| formula | space group | observed | method | result |
|---|---|---|---|---|
| orthorhombic CsLiSO4 | Pnma, No. 62 | volume = 16.25 Å³/atom (diffraction) | PBE0 | atomic volume 16.6 Å³ per atom |
| half-Heusler HfPdSn | F-43m, No. 216 | - | hybrid DFT (HSE06) | calculated electronic band gap 0.58 eV |